Calculated properties

At the OFR2 level, BaC2MgO6 (R-3) shows an enthalpy of formation of -2.18 eV/atom. In experiments on BaC2MgO6 (R-3c), the formation enthalpy is -2351 kJ/mol, or -2.437 eV/atom (298.15 K, temperature dependence of the solubility product).
According to DFT (r2SCAN), AgGaSO5 (C2/c) (on the lattice of AgInSO5) (remark: without LO-TO splitting) has an ω_max(Γ) of 1059 cm-1.
According to hybrid DFT (HSE06), ordered Sc2Se1.5S0.5Te (C2) (-2% biaxial strain parallel to (010)) has a calculated direct gap Eg,dir of 1.968 eV, an E_strain of 8.701 meV per atom and an average in-plane stress (σxx + σyy)/2 (tensile > 0) of -2.706 GPa.
At the DFT (r2SCAN) level, MoNbV (P3m1) shows an in-plane ρ0 × λ (⊥ c) of 5.670 10⁻¹⁶ Ω m² and a ρ0 × λ (∥ c) of 6.314 10⁻¹⁶ Ω m².
At the r²SCAN+D3(BJ) level, In2MgSe4 (I-42m) (+1.6% (110) biaxial strain, out-of-plane dimension fixed) shows a calculated E_gap of 1.46 eV.
According to DFT (r2SCAN), alpha-CaF2 ([110], [001] shear strain component = +3.38%) has an ε(0) of 7.2. In the lab, unstrained CaF2 (Fm-3m) shows a static permittivity of 6.64 (303 K).
According to HSE06+D3(BJ), S5TeTi3 (Cm) has an enthalpy of formation of -1.31 eV/atom.
At the vdW-DF3-opt2 level, Al4Ti5Zn (P4/mmm) shows a density of states N(E) averaged over approximately EF ± 0.2 eV of 0.944 states/eV per atom.
At the PET-OMat-S (machine-learned potential) level, Ba4Cl5Sb (Immm) shows a cell volume per atom of 39.3 Å3/atom.
According to DFT (r2SCAN), Au3Se4Ta (P-43m) has a calculated direct gap Eg,dir of 1.145 eV.
According to rigid-ion Morse (force field), SnGeSiO6 (P312) (-1.5% biaxial strain in the (0001) plane) (remark: without LO-TO splitting) has an ω_max(Γ) of 928 cm-1.
According to DFT-PBEsol, RbAgH2Br4 (I222) has a K0 of 12 GPa.
According to DFT (r2SCAN), Rb2AcBiS4 (P2/m) (at 4 GPa) has a distance from rubidium to the furthest atom in its first coordination sphere of 3.293 Å and a volume strain εV of -8.081 %.
At the MACE-MPA-0 (machine-learned potential) level, AgCo2Sc (P4/mmm) shows a frequency of the lowest Γ-point optical mode (negative values denote imaginary frequencies) of 88.73 cm-1.
According to PET-MAD-S 1.6+D3(BJ) (machine-learned potential), F6K2PbZn (Fm-3m) (remark: doubtful: the cell is unstable against strain in DFT) has a single-crystal elastic constant C11 of 119.8 GPa, a single-crystal elastic constant C12 of 29.98 GPa and a single-crystal elastic constant C44 of -4.43 GPa.
According to r²SCAN+SOC, ScW4Zr (F-43m) has a density of states N(E) averaged over approximately EF ± 0.2 eV of 0.610 states/eV per atom.
At the hybrid DFT (HSE06) level, HfPdAgAl (F-43m) shows a K0 of 146 GPa.
At the DFT (r2SCAN) level, BaCa2Si6 (R-3) shows a density of states N(E) averaged over approximately EF ± 0.4 eV of 0.163 states/eV per atom and an enthalpy of mixing ΔH_mix from the P-3m1 end members BaSi2 and CaSi2 of 17.75 meV per atom.
According to SevenNet-l3i5 (machine-learned potential), C3HfNb2 (P-3m1) has a Hill shear modulus of 165.7 GPa, a polycrystalline Young's modulus (Hill) of 413.1 GPa, a single-crystal elastic constant C11 of 478.0 GPa, a single-crystal elastic constant C12 of 151.1 GPa, a single-crystal elastic constant C13 of 179.7 GPa and a single-crystal elastic constant C33 of 464.5 GPa.
At the MS2 level, Mo2Si (P-3m1) shows a cell volume per atom of 14.5 Å3/atom.
At the DFT-PBEsol level, B4As3P (Cm) shows a cell volume per atom of 13.0 Å3/atom.
According to DFT (r2SCAN), Cs2F6LiRb3 (C2) has a calculated E_gap of 5.58 eV.
According to AM05, Cu2Ga2SSe3 (C2) has an enthalpy of formation of -0.45 eV/atom.
According to DFT (LDA), HgMg3Te2Se2 (Amm2) has a K0 of 45 GPa.